Computed values

1. sapphire (Al2O3): revPBE+D3 E_form -2.98 eV per atom; vs observed: formation enthalpy -1669.8 kJ/mol, or -3.4613 eV/atom (α, 298 K)
2. LiBa4Ga5Se12 [P-421c, tetragonal], cell and ions relaxed in r2SCAN+rVV10: DD-RSH-CAM with spin-orbit coupling computed smallest direct gap 3.39 eV
3. LuFe2O4 [R-3m, rhombohedral]: r²SCAN+rVV10 (remark: in its own antiferromagnetic order) total magnetic moment per atom 0.00 μB/atom; vs observed: saturation moment per atom 0.4143 μB (charge-ordered layered rhombohedral-derived, magnetisation)
4. rhombohedral Bi2Se3: B3LYP (remark: it relaxed far from the starting structure) computed smallest direct gap 2.14 eV; vs observed: band gap 0.27 eV (tetradymite, 298 K)
5. RbCuZrS3 [Cmcm, orthorhombic]: revPBE E_form -1.23 eV per atom
6. Magnéli phase V5O9: r²SCAN+D4 total magnetic moment per atom 0.50 μB/atom
7. villiaumite (NaF): hybrid DFT (HSE06) Debye temperature 485 K; vs observed: Debye temperature 492 K (cubic, single crystal)
8. Ba8Sn4S15 [Pca21]: DFT (PBEsol) V/N 28.0 Å^3/atom